Calculated properties

lanthanum oxyfluoride(1 1 0) slab (space group F-43m), thickness t = 8.2 Å
functional: HSE06@PBE
valence band maximum below the vacuum level: 6.08 eV

CsCl-type cesium iodide(1 1 0) slab, thickness t = 15.9 Å
functional: RPBE+D3(BJ)
valence band maximum below the vacuum level: 4.87 eV
measured: CsI (Pm-3m): ionisation energy 6.45 eV (photoelectric threshold)

Janus PtSSe (space group P3m1), 2D sheet, 2-layer-thick film
functional: optB88-vdW
remark: doubtful
valence band maximum below the vacuum level: 5.86 eV

InGaAlAs3, (010) surface slab, ~10 Å thick ({100} of the parent tetragonal lattice), outermost As replaced by Sb
functional: GGA-PBE
valence band maximum below the vacuum level: 4.35 eV

ScAlO3 perovskite (space group Pnma), (001) surface, 5.0 Å film
functional: MS2
valence band maximum below the vacuum level: 6.11 eV

CuPt-ordered Ga2AsSb(11-20) slab (space group R3m), thickness t = 8.5 Å
functional: GGA-PBE
valence band maximum below the vacuum level: 4.72 eV

alpha-rhodium(III) oxide(0001) slab, thickness t = 7.0 Å
functional: revPBE
valence band maximum below the vacuum level: 4.73 eV

SnSi2Ge3(11-20) slab (space group P3m1), 6.1 Å film with H-terminated surfaces
functional: GGA-PBEsol
valence band maximum below the vacuum level: 4.67 eV

wurtzite cadmium oxide(11-20) slab, thickness t = 5.5 Å
functional: PBE+D3
valence band maximum below the vacuum level: 5.78 eV

Al3P2As (space group P3m1), (11-20) surface, 3.9 Å film
functional: HSE06@PBE
valence band maximum below the vacuum level: 6.35 eV

rutile tin dioxide(0 0 1) slab, thickness t = 4.8 Å
functional: r²SCAN
valence band maximum below the vacuum level: 6.48 eV
measured: SnO2 (rutile, P42/mnm): ionisation energy 8.5 eV

TiAsI (space group P3m1), 2D sheet, 1 layer thick
functional: LDA
remark: doubtful
valence band maximum below the vacuum level: 5.61 eV

MgHf2N3I (space group P4/mmm), (110) surface, 9.0 Å film
functional: GGA-PBE
valence band maximum below the vacuum level: 4.69 eV

rock-salt NaCl (space group Fm-3m), (110) surface, 11.9 Å film
functional: PBE+D3
valence band maximum below the vacuum level: 6.24 eV
measured: NaCl (Fm-3m): ionisation energy 9 eV

strontiofluorite (strontium fluoride), (1 1 1)-oriented surface, thickness t = 9.9 Å
functional: r²SCAN
valence band maximum below the vacuum level: 8.09 eV
measured: SrF2 (Fm-3m): ionisation energy 10.96 eV (printed as work function, counted from valence band top)

rutile magnesium fluoride(1 0 0) slab, thickness t = 7.0 Å
functional: PBEsol+D3
valence band maximum below the vacuum level: 9.18 eV

Sn2GeSe6 (space group P-31m), 2D sheet, 1 layer thick
functional: PBEsol+D3(BJ)
valence band maximum below the vacuum level: 5.75 eV

In2NAs(11-20) slab (space group P3m1), thickness t = 3.9 Å
functional: GGA-PBE
valence band maximum below the vacuum level: 5.03 eV

indium monotelluride, 2D sheet
functional: GGA-PBE
valence band maximum below the vacuum level: 5.28 eV

InGa5Te5Se (space group Cm), 2D sheet, 1 layer thick
functional: LDA
remark: doubtful
valence band maximum below the vacuum level: 5.35 eV

2H-silicon carbide(10-10) slab, 8.0 Å film with H-terminated surfaces
functional: PBE0@PBE
valence band maximum below the vacuum level: 5.96 eV

aluminum nitride(10-10) slab, thickness t = 8.1 Å
functional: RPBE
valence band maximum below the vacuum level: 5.50 eV
measured: AlN (P63mc): ionisation energy 9.5 eV (air-exposed epitaxial film, unchanged after sputter and anneal, synchrotron ARUPS)

BiSb3Se2Te4, neutral selenium vacancy (VSe) (next to 1 Bi and 5 Sb) in a sheet, cell size N_atoms = 20
functional: revPBE
valence band maximum below the vacuum level: 4.39 eV

Ga2SeS (space group R3m), 2D sheet, 2-layer-thick film
functional: RPBE+D3(BJ)
remark: doubtful
valence band maximum below the vacuum level: 5.80 eV

Ga3AlAs4 (space group P3m1), (11-20) surface, 6.0 Å film
functional: GGA-PBEsol
valence band maximum below the vacuum level: 5.38 eV

ferroelectric lithium niobate(11-20) slab (space group R3c), thickness t = 10.3 Å
functional: optB88-vdW
valence band maximum below the vacuum level: 7.22 eV

Bi2OS2 (space group P4/nmm), 2D sheet, 1 layer thick
functional: PBE+D3
valence band maximum below the vacuum level: 5.18 eV

In3GaAlSb5(11-20) slab (space group R3m), thickness t = 6.8 Å
functional: GGA-PBEsol
valence band maximum below the vacuum level: 4.68 eV

Ge4SeS3, sheet
functional: r²SCAN
valence band maximum below the vacuum level: 4.39 eV

SnPtSe4 (space group C2/m), 2D sheet, 2-layer-thick film
functional: LDA
valence band maximum below the vacuum level: 5.45 eV

B4 magnesium selenide(11-20) slab, thickness t = 4.2 Å
functional: GGA-PBEsol
valence band maximum below the vacuum level: 6.43 eV

zirconium silicon sulfide(1 0 0) slab (space group P4/nmm), thickness t = 7.0 Å
functional: GGA-PBEsol
valence band maximum below the vacuum level: 4.77 eV